Computed values

DFT-r2SCAN gives BaMo<sub>3</sub>Te<sub>3</sub> in P6<sub>3</sub>/m a heat of formation of -0.73 eV per atom.
DFT-r2SCAN gives TiSe<sub>2</sub> in R-3m a heat of formation of -1.28 eV per atom.
DFT-r2SCAN predicts that KNb<sub>3</sub>S<sub>6</sub> in P-3m1 has a heat of formation of -1.36 eV per atom.
r2SCAN+rVV10 gives BaCd2Ge2 in I4/mmm a heat of formation of -0.44 eV per atom.
DFT-r2SCAN gives Pa<sub>3</sub>Co<sub>4</sub>Ni<sub>2</sub>Ga<sub>5</sub> in Immm a heat of formation of -0.31 eV per atom.
DFT-r2SCAN predicts that BaSn<sub>4</sub>Ta<sub>4</sub>O<sub>15</sub> in Cm has a heat of formation of -2.52 eV per atom.
In experiments on V2O5 (Pmmn), the formation enthalpy is -1550 kJ/mol (298 K, Kubaschewski thermochemical tables). r2SCAN+U+rVV10 gives V2O5 in P4/n a heat of formation of -2.27 eV per atom.
r2SCAN+rVV10 predicts that AgTiI<sub>5</sub> in I-4 has a heat of formation of -0.60 eV per atom.
DFT-r2SCAN predicts that K<sub>2</sub>ZnO<sub>2</sub> in I4/mmm has a heat of formation of -1.45 eV per atom.
DFT-r2SCAN gives K<sub>2</sub>NbVO<sub>6</sub> in Amm2 a heat of formation of -2.62 eV per atom.
r2SCAN+rVV10 predicts that NbO<sub>2</sub>(ClO<sub>2</sub>) in Pc has a heat of formation of -1.53 eV per atom.
DFT-r2SCAN predicts that SrPb(CO3)2 in R3m has a heat of formation of -1.95 eV per atom.